Crystal	Symmetry	System	Functional	Remark	Result	lab value
B<sub>2</sub>CoPt	No. 119	-	PET-OMat-S (machine-learned potential)	-	energy of formation -0.07 eV/atom	-
F<sub>8</sub>K<sub>2</sub>MnNi	No. 14	-	PBE+U	-	volume 14.9 Å³/atom	-
NaBiS2	I41/amd	+2% biaxial strain in the (001) plane	r2SCAN	-	theoretical band gap 1.07 eV	NaBiS2 (alloy, Fm-3m): band gap = 1.4 eV (nanostructure, optical absorption)
Ge<sub>15</sub>Pb	No. 156	-	PBE+D3	-	density of states within about 0.4 eV of the Fermi level 0.101 states/eV per atom	-
BiTiO3	R3m	-	PBEsol	-	density 8.198 g/cm³; mean distance to the nearest neighbour 2.040 Å; lattice constant a 5.569 Å; lattice constant c 6.897 Å; mean distance from the Ti site to its 6 nearest neighbours 1.981 Å	-
Al<sub>2</sub>LaO<sub>6</sub>Y	No. 44	-	PBE	-	lowest optical phonon at the zone centre (negative if imaginary) 18.38 cm⁻¹; mean electronic relative permittivity 4.443; long-wavelength refractive index (mean over directions) 2.108	-
GeHf<sub>2</sub>O<sub>8</sub>Si	No. 6	-	PBE	doubtful: it includes the strain energy of another functional's geometry	energy of formation -2.73 eV/atom	-
Na4CuPdF8	P-1	+1.6% biaxial strain in the (100) plane	PBEsol	-	largest spin moment on one atom 0.696 μB; energy relative to the unstrained cell 1.240 meV/atom; mean in-plane stress, positive in tension 0.962 GPa	-
Cu6ZnBi	Pmm2	+1% biaxial strain in the (010) plane	PBE	-	volume 14.6 Å³/atom	-
Ge<sub>2</sub>Pt<sub>2</sub>Th	No. 129	-1% isotropic strain within the (001) plane	r2SCAN+D3(BJ)	doubtful	energy relative to the unstrained cell 1.991 meV/atom	-
InPPd<sub>2</sub>	No. 31	-	PET-OMAD-S (machine-learned potential)	without LO-TO splitting	top optical phonon 369 cm-1	-
Ge<sub>3</sub>Si	No. 156	+2.4% uniaxial strain parallel to [1-100]	PBE	-	volume 23.4 Å³/atom	-
CuAu-ordered GaAlN2	P-4m2	-3% uniaxial strain along [001]	GW (G₀W₀@PBE)	-	theoretical smallest direct gap 4.412 eV	-
Mo<sub>4</sub>SSe<sub>7</sub>	No. 6	+3% equibiaxial strain in (001), other strain components zero	GFN1-xTB (tight binding)	doubtful: it relaxed to a cell whose proportions differ from the given one's by over 8%	theoretical band gap 0.63 eV	-
MgO<sub>3</sub>Zn<sub>2</sub>	No. 44	-1.6% isotropic strain within the (001) plane	PBEsol	-	volume 11.7 Å³/atom	-
Ge<sub>3</sub>Sn	No. 115	+2% uniaxial strain parallel to [110]	LDA	-	density of states within about 0.2 eV of the Fermi level 0.056 states/eV per atom; energy relative to the unstrained cell 2.313 meV/atom; uniaxial stress, positive in tension 1.488 GPa	-
MnNiO<sub>5</sub>P	No. 15	-	PBE+U	-	largest spin moment on one atom 3.920 μB	-
GdTe<sub>2</sub>Y	No. 187	+2.4% equibiaxial strain in (11-20), other strain components zero	PBEsol	-	net moment 2.11 μB/atom	-
CHfN<sub>2</sub>Ti<sub>2</sub>	No. 44	-	PBEsol	-	longest distance from Ti to its first shell of neighbours 2.211 Å	-
PdRb<sub>2</sub>Te<sub>2</sub>	No. 71	+3% isotropic strain within the (001) plane	LDA	without LO-TO splitting	top optical phonon 193 cm-1	-
AsIn<sub>2</sub>Sb	No. 115	-	PBE+D3	-	volume 32.4 Å³/atom	-
In<sub>3</sub>Mg<sub>3</sub>Si<sub>2</sub>	No. 6	-	PET-MAD-S 1.6 (machine-learned potential)	-	lowest optical phonon at the zone centre (negative if imaginary) 30.92 cm⁻¹	-
GeTiO4	P312	-0.5% biaxial strain in the (0001) plane	HSEsol	-	theoretical band gap 5.66 eV	-
GeSi<sub>3</sub>Ti<sub>4</sub>	No. 10	+1.2% isotropic strain within the (001) plane	PBEsol	-	lattice constant a 4.340 Å; lattice constant b 3.661 Å; lattice constant c 7.468 Å; density 4.891 g/cm³; mean distance to the nearest neighbour 2.602 Å; shortest distance from Ge to its first shell of neighbours 2.649 Å	-